DFT results

Formula & Symmetry & Functional & Volume [Å³ per atom] & observed \\
\hline
monoclinic lanthanum niobium oxide (La$_2$NbO$_5$) & C2/m & DFT-r2SCAN & 16 & - \\
orthorhombic Ge$_2$S$_3$F$_2$ & C222$_1$ & r2SCAN+rVV10 & 22 & - \\
tetragonal iron aluminum oxide (FeAl$_2$O$_4$) & I4$_1$/amd & r2SCAN+U+rVV10 & 10 & FeAl2O4 (Fd-3m): volume = 9.69 Å³/atom (diffraction) \\
Sc2MoMn6 & I41/amd & DFT-r2SCAN & 16 & - \\